Simulation summary

GW (G₀W₀@HSE06) predicts that Na4PbO4 in Cmcm has a calculated E_g of 4.3 eV.
HSE06 with spin-orbit coupling predicts that LiBa4GaSb4 in P21 has a calculated E_g of 0.8 eV.
r²SCAN+rVV10 gives La1 S6 Sb1 Ti1 in P2_1/m a calculated E_g of 0.1 eV.
r²SCAN0 predicts that LiSrCl3 in Cmcm has a calculated E_g of 7.6 eV.
r²SCAN+rVV10 gives BiAl2O5 in Pmc21 a calculated E_g of 0.0 eV.
HSE06 hybrid DFT gives Mn(SCN)2 in C2/m a calculated E_g of 3.7 eV. In the lab, Mn(SCN)2 (C2/m) shows a band gap of 4.2 eV (powder, diffuse reflectance).
HSE06 hybrid DFT predicts that C1 N8 Zr7 in C2/m has a calculated E_g of 0.6 eV.
r2SCAN meta-GGA gives petzite (Ag3AuTe2) a calculated E_g of 0.3 eV. In experiments on it, the band gap is 0.58 eV (cubic petzite, powder, 300 K, UV-Vis-NIR diffuse reflectance).